Simulation summary

PBEsol run on In3Ga3As2Bi4 (Pmm2, #25), using the In3Ga3As2Sb4 cell parameters finished: DOS near EF (about ±0.4 eV) = 0.117 states/eV per atom
r2SCAN run on LaAgMgIn4 (P4/mmm, #123) finished: DOS near EF (about ±0.4 eV) = 0.390 states/eV per atom, Γ-point frequency of the computational cell's topmost phonon branch = 199.3 1/cm, energy of mixing ΔE_mix (reference states: LaAgIn5 and LaAgMg5, both in space group P4/mmm) = -49.56 meV/atom
r2SCAN run on CuS (F-43m, #216) finished: DOS near EF (about ±0.4 eV) = 0.756 states/eV per atom, Γ-point frequency of the computational cell's topmost phonon branch = 303.2 1/cm
LDA run on PtPdS4 (P21/c), on the lattice of PtPdSe4 finished: DOS near EF (about ±0.4 eV) = 0.207 states/eV per atom
TPSS run on ScAl3Ir4 (Im-3m, #229) finished: DOS near EF (about ±0.4 eV) = 0.232 states/eV per atom
HSE06 run on RuAl5 (I4/mcm), on the lattice of CoAl5 finished: DOS near EF (about ±0.4 eV) = 0.334 states/eV per atom
PBEsol run on Y6Pd2LiZn3 (I4mm) finished: DOS near EF (about ±0.4 eV) = 0.747 states/eV per atom, G_VRH = 34.96 GPa, Young's modulus (Voigt–Reuss–Hill average) = 89.62 GPa, c11 = 125.0 GPa, c12 = 37.09 GPa, c13 = 48.54 GPa
r2SCAN run on CuAu-I-type PtMn, +1.5% isotropic strain within the (110) plane finished: DOS near EF (about ±0.4 eV) = 0.348 states/eV per atom, Γ-point frequency of the computational cell's topmost phonon branch = 220.2 1/cm, highest spin magnetic moment among all atomic sites = 4.129 μB, E_strain = 5.152 meV/atom, half-trace of the in-plane stress tensor (compression negative) = 3.575 GPa; vs lab value: unstrained PtMn (P4/mmm): ordered moment = 4.3 μB (powder, for Mn, 295 K, neutron diffraction)
HSE06 run on La6SbAs3Se2 (C2), on the lattice of Y6SbAs3Se2 finished: DOS near EF (about ±0.4 eV) = 0.246 states/eV per atom
SG4 run on Sc3IrRuTl (I4/mmm, #139) finished: DOS near EF (about ±0.4 eV) = 0.370 states/eV per atom, energy of mixing ΔE_mix (reference states: Sc3Ru2Tl and Sc3Ir2Tl, both in space group P4/mmm) = -23.35 meV/atom
r²SCAN+SOC run on Ba2Mg2Al (C2/m) finished: DOS near EF (about ±0.4 eV) = 0.707 states/eV per atom
vdW-DF-cx run on Nb2TiSnS8 (P-1, #2) finished: DOS near EF (about ±0.4 eV) = 0.431 states/eV per atom